Al2BaSe2Te2 [Cccm, no. 66], +2% uniaxial strain along [100]
functional: r2SCAN
static dielectric constant: 10

AuCs3SeS [R3c, no. 161]
functional: r2SCAN
static dielectric constant: 7

Al5PAs2Sb2 [Imm2]
functional: PBEsol
remark: doubtful
static dielectric constant: 12

BeCd3S4 [P-43m]
functional: r2SCAN
static dielectric constant: 9

In2CsRbSe4 [P-6m2, no. 187]
functional: r2SCAN
static dielectric constant: 14

SbNO [Cc, no. 9], +1% biaxial strain in the (001) plane
functional: PBEsol
static dielectric constant: 8

CoLaPoO6 [P312, no. 149]
functional: r2SCAN
static dielectric constant: 15

Ca2Sb2O7 [C2/m, no. 12]
functional: PBEsol
static dielectric constant: 10

Bi2RbNaSe4 [C2, no. 5]
functional: PBEsol
remark: doubtful
static dielectric constant: 30

KAlSiO4 [I-4], +3.6% biaxial strain in the (110) plane
functional: r2SCAN+D4
static dielectric constant: 6

spinel Al2CdO4
functional: r2SCAN+D3(BJ)
static dielectric constant: 9

Zn3Mg3GeO8 [C2/m, no. 12]
functional: PBEsol
static dielectric constant: 13

BeTe [F-43m], +6.75% shear strain between [110] and [001]
functional: PBEsol+D3(BJ)
static dielectric constant: 9

Hf3SnO8 [I-42m]
functional: PBEsol
static dielectric constant: 78
experimental value: Hf3SnO8 (alloy, Pbcn): static permittivity 13 (dielectric measurement)

GaMg2PN4 [Pmn21, no. 31], -1.6% biaxial strain in the (001) plane
functional: PBEsol
static dielectric constant: 9

PtLi2Na2O4 [C2/m, no. 12]
functional: r2SCAN
static dielectric constant: 8

SnSr2O4 [Pbam, no. 55]
functional: r2SCAN+D3(BJ)-ATM
static dielectric constant: 12

NaNbSe3 [R-3]
functional: r2SCAN
remark: doubtful
static dielectric constant: 24

ScK2F5 [P4/mmm, no. 123]
functional: r2SCAN+D3(BJ)-ATM
static dielectric constant: 11

PdLiKCl6 [P312, no. 149]
functional: r2SCAN
static dielectric constant: 6

SrCa2As2 [P-3m1]
functional: r2SCAN
static dielectric constant: 13

Zn4SeS3F4 [P1, no. 1]
functional: r2SCAN
static dielectric constant: 5

Ga2BaSe4 [Cccm, no. 66]
functional: PBEsol
static dielectric constant: 10

GaInSTe2 [Cc, no. 9], -1.5% biaxial strain in the (001) plane, other dimensions held
functional: PBEsol
remark: doubtful
static dielectric constant: 14

Al2SrS4 [I422, no. 97], -0.8% biaxial strain in the (110) plane
functional: r2SCAN+D3(BJ)
static dielectric constant: 8

Mg2BN2Br [C2/c, no. 15]
functional: PBEsol
static dielectric constant: 10

YInGa2N4 [I-4], -1.2% biaxial strain in the (001) plane
functional: r2SCAN
static dielectric constant: 12

CuKCl2 [I-42d, no. 122], -0.75% biaxial strain in the (001) plane
functional: r2SCAN+D4
static dielectric constant: 8

Ag2SCl6 [C2/m, no. 12]
functional: PBEsol
static dielectric constant: 18

cubic ZnS
functional: PBEsol
static dielectric constant: 9
experimental value: static permittivity 8.3 (sphalerite, at 10^12 Hz)

RhAgRb2F6 [Fm-3m, no. 225]
functional: r2SCAN+D3(BJ)
static dielectric constant: 7

tetragonal LiBO2
functional: r2SCAN+D3(BJ)-ATM
static dielectric constant: 8